We ran PET-OMAD-S (machine-learned potential) on MgS2 (R-3m, no. 166) (under +4.5% shear between [0001] and [1-100]) and found that its elastic strain energy is 3.290 meV per atom and its shear stress component is 1.171 GPa.

When MoNbRu2 (P4/mmm, no. 123) (biaxially strained by -0.75% in the (100) plane) is calculated with MS2, the volume per atom is 15.0 Å³/atom.

When BiGeSbSe4 (I-4m2, no. 119) (pressurized to 3 GPa) is calculated with DFT (LDA), the volume per atom is 24.7 Å³/atom.

We ran revTPSS on NbTaW2 (C2/m, no. 12) (ordered C2/m structure with 44% unlike-atom pairs) and found that its DOS within ~0.4 eV of EF is 0.713 states/eV per atom.

When AlC2CdHf4 (P-6m2, no. 187) (lattice fixed to that of Ti4CdAlC2) is calculated with DFT-PBE, the calculated bandgap energy is 0.00 eV.

When beta-cesium lead triiodide is calculated with DFT-PBE, the ΔEf is -1.16 eV per atom. When CsPbI3 (Pnma) is measured, the formation enthalpy is -538.9 kJ/mol (solution calorimetry in DMSO).

When PAsO4 (Pnma) (-1% biaxial strain in the (100) plane) is calculated with r2SCAN+D3(BJ), the me* is 1.18 m_e.

When Ga4Na (I4/mmm, no. 139) (+1% [001] uniaxial strain) is calculated with DFT-PBEsol, the DOS within ~0.2 eV of EF is 0.206 states/eV per atom, the elastic strain energy is 0.749 meV per atom and the stress along the uniaxial loading direction (positive for tension) is 1.093 GPa.

We ran DFT-r2SCAN on barium zinc oxysulfide (Cmcm, no. 63) (-1% [100] uniaxial strain) and found that its lattice parameter along the a axis is 3.914 Å, its cell length b is 12.97 Å, its c lattice constant is 6.127 Å, its mass density is 5.353 g cm⁻³, its mean nearest-neighbour distance is 2.282 Å and its shortest S–neighbor distance in the first coordination shell is 2.316 Å. In experiments on BaZnOS (Cmcm), a = 3.962, b = 12.854, c = 6.117 Å (240 K, diffraction, on the paper's own axes).

We ran PET-OMat-S (machine-learned potential) on AuBr2Cu (R-3m, no. 166) (remark: without LO-TO splitting) and found that its highest Γ-point phonon frequency is 136 cm^-1.

When CCr3Fe2Ni (Fd-3m, no. 227) is calculated with DFT-PBE, the ΔEf is 0.11 eV per atom.

We ran HSE03 on HfMg2O6Zr (P4/mmm, no. 123) and found that its calculated bandgap energy is 1.81 eV.